With r2SCAN+U+rVV10, we obtain for trigonal CuMn2O6 (space group P-31m) a cell volume per atom of 9 Å^3/atom.
With r2SCAN+U, we obtain for monoclinic CaCrF5 (space group C2/c) a cell volume per atom of 14 Å^3/atom. As measured, it has a volume of 14.11 Å³/atom (diffraction).
With r2SCAN+U+rVV10, we obtain for monoclinic MnTaOF5·4H2O (space group P21) a cell volume per atom of 10 Å^3/atom.
Calculations on FeCoB2 (space group Pmc21) with DFT (r2SCAN) yield a cell volume per atom of 8 Å^3/atom.
Calculations on cubic ordered InSb0.25As0.75 (space group P-43m) with r2SCAN+rVV10 yield a cell volume per atom of 30 Å^3/atom.
Calculations on monoclinic CuMnGaSe3 (space group Cm) with r2SCAN+rVV10 yield a cell volume per atom of 23 Å^3/atom.
Calculations on CrO(PO4) (space group P4/n) with r2SCAN+U+rVV10 yield a cell volume per atom of 11 Å^3/atom.
Calculations on orthorhombic AsCl3 (space group P212121) with HSE06+D3 yield a cell volume per atom of 28 Å^3/atom.
With DFT (r2SCAN), we obtain for hexagonal RuB (space group P-6m2) a cell volume per atom of 10 Å^3/atom.
With DFT (r2SCAN), we obtain for tetragonal Sc4PdZn3 (space group P4/mmm) a cell volume per atom of 18 Å^3/atom.
With DFT (r2SCAN), we obtain for rhombohedral NaSr3SbO6 (space group R-3c) a cell volume per atom of 15 Å^3/atom.
With DFT (r2SCAN), we obtain for cubic MnFe2Co (space group Fm-3m) a cell volume per atom of 12 Å^3/atom.